Computed values

- CaAgTeI [R-3m]: B3PW91 calculated energy gap 3.15 eV
- Ga3AlAs3Sb [R3m], +2.4% biaxial strain in (0001), no Poisson relaxation: SCAN calculated energy gap 0.00 eV
- wolframite-type MnMoO4 [P2/c], -1.5% biaxial strain in the (001) plane: LC-ωPBE calculated energy gap 6.38 eV
- Ba2BiTaO6 [C2/m], +0.75% uniaxial deformation along [001]: GLLB-SC calculated energy gap 4.26 eV; vs experiment: Ba2BiTaO6 (R-3): band gap = 3.2 eV (film, 40 nm, optical absorption)
- Ge3SeTe2 [Pmmn]: HSE12 calculated energy gap 0.74 eV
- TaMnSe5 [P21/m], spins alternating (010) planes: LDA calculated energy gap 0.00 eV
- PbCdSn2Te4 [Imma]: PBEsol calculated energy gap 0.00 eV
- Y2H2FBr3 [P3m1]: HSE06+D3 calculated energy gap 4.77 eV